When Ti2Sb (P63/mmc) is calculated with PBEsol, the volume per atom is 17.6 Å^3/atom.

We ran r2SCAN on B2NiW2 (I4/mmm, #139) and found that its magnetic moment per atom is 0.00 μB/atom.

When AlF8Rh (C2/m, #12) is calculated with r2SCAN, the magnetic moment per atom is 0.00 μB/atom.

When cubic RbNiF3 (Pm-3m) is calculated with PBE, the ΔHf is -2.17 eV per atom.

When Rb2TiTaTe6 (P2/c) is calculated with r2SCAN+rVV10, the calculated band gap is 0.00 eV.

When LaLuO3 (R3c, #161) is calculated with r2SCAN, the static k value is 21.4. Experiment gives LaLuO3 (perovskite, Pnma) a static permittivity of 22 (single crystal).

We ran DD-r2SCANH with spin-orbit coupling on α-ClCs and found that its DD-r²SCANH direct–fundamental gap difference Eg,dir − Eg is 0.00 eV.

We ran r2SCAN on Ac2O6TiZn (Fm-3m, #225) and found that its volume per atom is 12.7 Å^3/atom.

We ran r2SCAN on NiO7WY2 (Imma, #74) (remark: the magnetic order is undecided) and found that its magnetic moment per atom is 0.18 μB/atom.

We ran r2SCAN on akimotoite (MgO3Si) (R-3, #148) and found that its mass density is 3.80 g/cm³ and its cohesive energy is 5.94 eV per atom. Experimentally, it has a density of 3.8 g/cm³ (ilmenite, 298 K).

We ran r2SCAN on In2PbRh3 (P6/mmm, #191) and found that its ΔHf is -0.32 eV per atom.

We ran HSE06 on FrRbI2 (R-3m) and found that its calculated direct gap Eg^dir is 4.69 eV.

We ran HSE06 on Tl2PbTeBr2 (P3m1) and found that its calculated direct gap Eg^dir is 1.55 eV.

We ran r2SCAN+U on CsMn2O4 (I-4, #82) and found that its mass density is 3.53 g/cm³ and its energy above the convex hull of competing phases is 244 meV atom⁻¹.

When LaAuO2(SeO3) (P-1) is calculated with r2SCAN+rVV10, the magnetic moment per atom is 0.00 μB/atom.

We ran r2SCAN+rVV10 on F3O2Tl7 (Cm, #8) and found that its magnetic moment per atom is 0.00 μB/atom.

When K2CaBi3 (P63/mmc) is calculated with PBE, the volume per atom is 36.4 Å^3/atom.

We ran r2SCAN on Ni2O6Te (P312, #149) and found that its mass density is 6.20 g/cm³, its energy above the convex hull of competing phases is 17 meV atom⁻¹ and its cohesive energy is 4.21 eV per atom.

We ran r2SCAN on perovskite MnVO3 (Pnma) and found that its volume per atom is 10.7 Å^3/atom.

When As3H3Nd4 (I-43d, #220) is calculated with r2SCAN+rVV10, the volume per atom is 18.7 Å^3/atom.

When Sb2Te2S (P21/m) is calculated with HSE06, the calculated direct gap Eg^dir is 1.06 eV.

We ran r2SCAN+D4 on LaMoN3 (P4mm, #99) and found that its ΔHf is -1.15 eV per atom.

We ran HSE06 on BrNZn2 (Pna21, #33) and found that its calculated band gap is 3.38 eV. Measurements on it find a band gap of 3.28 eV.

We ran r2SCAN+rVV10 on ORbTl (C2/m, #12) and found that its mass density is 6.83 g/cm³ and its cohesive energy is 3.12 eV per atom.